First-principles data

Formula; Space group; Case; Functional; Remark; Result; experimental value
β-NOTa; -; -; HSE06@PBE; -; calculated band gap 3.28 eV; band gap 2.4 eV (powder, diffuse reflectance)
Pt2CuAl; P4/mmm; neutral Al-on-Cu antisite, 32-atom cell, from the pure elements; PET-OMAD-S (machine-learned potential); -; formation energy -1.46 eV; -
monoclinic ordered RuGe0.5Si0.5; P21, No. 4; -; PBE; -; formation energy -0.43 eV/atom; -
CaMg9Fe2; P6/mmm; -; PBEsol; -; magnetic moment 0.34 μB/atom; -
SnGe; F-43m; (110) surface, 8.8 Å film, hydrogen-capped; RPBE; -; electron affinity 3.74 eV; -
tetragonal CoGePtSi(110) surface; P4mm, No. 99; film thickness 4.6 Å; vdW-DF-C09; -; work function 5.01 eV; -
monoclinic ordered Ga0.6Al0.2In0.2As0.2Sb0.8; Cm, No. 8; -; PET-OMat-S (machine-learned potential); -; formation energy -0.17 eV/atom; -
monoclinic ordered Al0.5Ga0.5P0.75As0.25; Cm, No. 8; -; PBEsol; -; static dielectric constant 11.9; -
orthorhombic HfTiN (hafnium titanium nitride); Pmn21, No. 31; (100)-oriented surface, film thickness 4.7 Å; SevenNet-l3i5 (machine-learned potential); -; surface energy 1.65 J/m2; -
tetragonal SrAu2O4 (strontium gold oxide); I41/a, No. 88; -; optB88-vdW; -; "calculated widest gap near the Fermi level 1.538 eV; calculated gap between filled and empty levels 1.538 eV"; -
rock-salt SSr; Fm-3m, No. 225; Sc atom occupying a Sr lattice site (Sc_Sr), 1 in every 16 substituted; r²SCAN; doubtful: the moment doesn't fit the electron count, so bands are partly filled on this k-mesh; "net spin moment of the cell 0.778 μB; largest spin moment on one atom 0.306 μB"; -
HfTa4C5; C2/m; neutral H interstitial, 30-atom cell; r2SCAN+D3(BJ); -; density of states within about 0.4 eV of the Fermi level 0.259 states/eV per atom; -
orthorhombic SrMgO2 (strontium magnesium oxide); Pnma, No. 62; (001)-oriented surface, film thickness 5.7 Å; rigid-ion Morse (force field); -; surface energy 1.08 J/m2; -
B1 SeY(001) surface; -; film thickness 14.2 Å; PBE; -; work function 2.88 eV; -
Ca-Bi compound CaBi2; -; slab cut parallel to the (001) plane, ca. 9 Å thick, outermost calcium exchanged for lanthanum; vdW-DF-cx; doubtful; density of states within about 0.2 eV of the Fermi level 0.546 states/eV per atom; -
trigonal Li-Mg compound LiMg2; P-3m1, No. 164; -; PBEsol; -; density of states within about 0.4 eV of the Fermi level 0.435 states/eV per atom; -
rhombohedral YCl (yttrium chloride); R-3m, No. 166; -; r2SCAN+D3(BJ); -; formation energy -1.74 eV/atom; -
HfZrGe2O8; C2; neutral O vacancy (site 2 of 2), 24-atom cell; r²SCAN; -; "calculated widest gap near the Fermi level 3.148 eV; calculated gap between filled and empty levels 3.148 eV"; -
monoclinic Ru-Ir compound Ru2Ir; C2/m, No. 12; -; PBE; -; "lattice constant a 9.867 Å; lattice constant b 2.734 Å; lattice constant c 6.411 Å; density 15.59 g/cm³; mean distance to the nearest neighbour 2.650 Å; β of the conventional cell 103.7 °"; -
orthorhombic TiTaC (titanium tantalum carbide); Imma, No. 74; Nb atom occupying a Ti lattice site (Nb_Ti), 1 in every 8 substituted; r²SCAN; doubtful: the average over energy may be far from the value at the Fermi level itself, and can even change the other way; density of states within about 0.4 eV of the Fermi level 0.531 states/eV per atom; -
trigonal ordered Ga0.5Al0.5As(11-20) surface; P3m1, No. 156; film thickness 10.0 Å; PBE; -; ionization potential 5.26 eV; -
AuMgPt4; Pm; -; PBEsol; -; volume 15.4 Å³/atom; -
rhombohedral S5SeSn3; R3, No. 146; free-standing 2D crystal, 3L; PBE+D3(BJ); -; "mean distance to the nearest neighbour 2.595 Å; height between the outermost atoms 14.93 Å; mean spacing of the layers 5.904 Å"; -
cubic ordered CdTe0.25Se0.75; P-43m, No. 215; -; HSE06; -; calculated band gap 1.32 eV; -